inverse spinel MgIn2S4 (#74)
functional: r2SCAN0
isotropic shear modulus: 31.5 GPa
E_iso: 83.6 GPa
isotropic Poisson ratio ν: 0.327

MnGa4 (#229)
functional: BEEF-vdW
spin magnetic moment of Mn: 1.43 μB
experiment: ordered moment 0.8 μB (for Mn, at 1.5 K, by neutron powder diffraction, on a polycrystal)

Pd2Si (#189)
functional: DFT (LDA)
vL: 5.51 km s⁻¹
shear wave velocity: 2.47 km s⁻¹
Debye temperature: 339 K
experiment: Debye temperature 337 K (calorimetric, low-temperature specific heat)

α-InCl (#198)
functional: DFT-HSE06
computed VBM–CBM gap: 2.92 eV